First-principles data

| Compound | Symmetry | System | Theory | Remark | Result | experiment |
|---|---|---|---|---|---|---|
| Ta₂O₅ | Cmmm | (010) facet, film 19.5 angstroms in thickness | HSE03 | - | calculated lowest direct band-gap energy E_dir 3.166 eV | bulk Ta2O5 (Amm2): band gap = 4.0 eV (powder, diffuse reflectance) |
| GaAl2As3 | I-4m2 | (100) surface, 4.0 Å film | PBEsol | - | electron affinity χ 3.8 eV | - |
| pyrite-type PdAs₂ | - | (001) facet, film 6.0 angstroms in thickness | r2SCAN | - | IP 5.1 eV | - |
| ScGaAl₂N₄ | P4mm | (110) facet, film 10.7 angstroms in thickness | PBE | - | surface energy per unit area 0.9 J m-2 | - |
| TaSiC₂ | R3m | (112̄0) facet, film 6.4 angstroms in thickness | r2SCAN | - | surface energy per unit area 1.9 J m-2 | - |
| alpha-quartz SiO₂ | P3₂21 | - | PBE | - | E_form -2.8 eV per atom | formation enthalpy = -910.7 kJ/mol (c II, 298.15 K, crystalline form stable below 848 K) |
| rock-salt SnP | - | neutral Sn vacancy defect, P-rich limit, 32-atom supercell | revPBE | doubtful: it includes the strain energy of another functional's geometry | energy of formation 1.3 eV | - |
| Cu₂Al₃ | I4/mmm | substitutional Si impurity at the Al site (next to 8 Al and 4 Cu), 1/15 substitution | PBEsol | - | ΔE_sub 0.3 eV | - |